DFT (PBE) run on HfTiBN (R3m) finished: average volume per atom = 11.7 Å³ per atom
DFT (PBE) run on BaCdAlSi2 (P3m1) finished: average volume per atom = 26.1 Å³ per atom
DFT-LDA run on La2ScFeO6 (P4/mmm), under an applied pressure of 6 GPa (remark: doubtful) finished: largest local magnetic moment (spin contribution) = 1.956 μB
DFT-LDA run on CeYAl4 (F-43m) finished: average volume per atom = 19.6 Å³ per atom
SCC-DFTB (tight binding) run on silicon-III finished: average volume per atom = 18.5 Å³ per atom; vs experiment: volume = 18.26 Å³/atom (diffraction)
LAK run on Fe2NF (R-3m) finished: computed band gap Eg = 0.00 eV
B3LYP run on MgPb2TeO6 (Fm-3m), +1.5% (001) biaxial strain, out-of-plane dimension fixed (remark: doubtful: the step to a band edge, which was taken from another method's bands, may not hold here) finished: computed direct gap Eg,dir = 4.484 eV
DFT (PBE) run on YTaO4 (yttrium tantalate) (P21), under biaxial strain of +0.5% in the (010) plane finished: a = 5.226 Å, unit-cell parameter b = 5.204 Å, c = 5.455 Å, crystal density = 7.546 g/cm^3, average nearest-neighbour interatomic distance = 2.045 Å, min. Ta–1NN distance = 1.957 Å; vs experiment: unstrained YTaO4 (phase not stated): density = 7.5 g/cm³ (Nb-activated phosphor)
PET-OMAD-S (machine-learned potential) run on LaAg (Pm-3m) finished: average volume per atom = 26.7 Å³ per atom; vs experiment: volume = 26.58 Å³/atom (diffraction)
PET-OMAD-S+D3(BJ) (machine-learned potential) run on β-silicon nitride (remark: without LO-TO splitting) finished: ω_max(Γ) = 1043 cm⁻¹; vs experiment: highest zone-centre phonon = 1047 cm⁻¹ (Raman)
rSCAN run on Hf2Sb (P4/nmm) finished: DOS within ~0.4 eV of EF = 0.619 states/eV per atom
DFT (PBEsol) run on Pb3Zr2TiO9 (Pm) finished: min. O–1NN distance = 1.776 Å, distance from oxygen to the furthest atom in its first coordination sphere = 2.244 Å
DFT (PBE) run on Pb3Ge5S3Se5, sheet (remark: doubtful) finished: EA = 4.22 eV
DFT (PBEsol) run on Hg2SSe (P-4m2), +1% uniaxial strain parallel to [001] finished: a = 4.235 Å, c = 6.081 Å, crystal density = 7.799 g/cm^3, average nearest-neighbour interatomic distance = 2.586 Å, min. Se–1NN distance = 2.651 Å, distance from selenium to the furthest atom in its first coordination sphere = 2.651 Å
EAM (force field) run on B2 CoFe (Pm-3m), +3% uniaxial strain along [111] finished: E(ε) − E(0) = 8.794 meV atom⁻¹, applied uniaxial stress (σ > 0 for tension) = 7.810 GPa
DFT (PBEsol) run on CaZrPd4Bi2 (R-3m), +1% biaxial strain in the (0001) plane finished: average volume per atom = 19.9 Å³ per atom